{"formula": "cubic TiRu", "sg": "Pm3̄m, no. 221", "case": "at the lattice parameters of RuAl", "xc": "RPBE", "electronic density of states near the Fermi level (within about 0.2 eV) [states/eV per atom]": 0.254, "Fermi-surface average of v_F [10⁵ m/s]": 7.513, "Drude ħω_p (rms average over x, y and z) [eV]": 5.170, "bulk resistivity × MFP, directional mean [10⁻¹⁶ Ω m²]": 13.71}
{"formula": "beta-cristobalite SiO₂", "sg": "I4̄2d, no. 122", "xc": "r2SCAN meta-GGA", "length of lattice vector a [Å]": 4.963, "c lattice constant [Å]": 7.325, "density [g/cc]": 2.212, "mean nearest-neighbour distance [Å]": 1.613, "d_min(O–first shell) [Å]": 1.613, "longest O–neighbour distance in the first coordination sphere [Å]": 1.613, "lab value": "a = 5.07, c = 7.17 Å (β-cristobalite); SiO2 (hexagonal): density = 2.65 g/cm³ (298 K)"}
{"formula": "AlB2-type TiB2", "sg": "P6/mmm", "case": "-4.5% biaxial strain in the (0001) plane", "xc": "WC", "average volume per atom [A^3/atom]": 7.9, "lab value": "unstrained TiB2 (P6/mmm): volume = 8.55 Å³/atom (diffraction)"}
{"formula": "tetragonal Al₂GaP₂As", "sg": "I4̄m2, no. 119", "xc": "PET-OMat-S+D3(BJ) (machine-learned potential)", "remark": "without LO-TO splitting", "highest Γ-point phonon frequency [cm⁻¹]": 446}
{"formula": "tetragonal ordered In₀.₅Ga₀.₅N", "sg": "P4̄m2, no. 115", "case": "(110)-plane biaxial strain: +1%", "xc": "r2SCAN meta-GGA", "computed smallest valence-to-conduction band gap at the same k-point [eV]": 0.577, "lab value": "In0.5Ga0.5N (alloy, wurtzite, P63mc): band gap = 1.75 eV (film, 295 K, optical absorption)"}
{"formula": "tetragonal ordered Ge₀.₇₅Si₀.₂₅", "sg": "P4̄m2, no. 115", "case": "uniaxially strained by +1.5% along [001]", "xc": "GGA-PBE", "average volume per atom [A^3/atom]": 23.1}
{"formula": "tetragonal InCuPt₂", "sg": "P4/mmm, no. 123", "case": "at the lattice parameters of Pt₂CuAl", "xc": "r2SCAN meta-GGA", "softest optical mode frequency at q = 0 (negative if unstable) [cm⁻¹]": 116.6}
{"formula": "tetragonal AlRhTaTi", "sg": "P4mm, no. 99", "xc": "GGA-PBE", "computed bandgap [eV]": 0.00}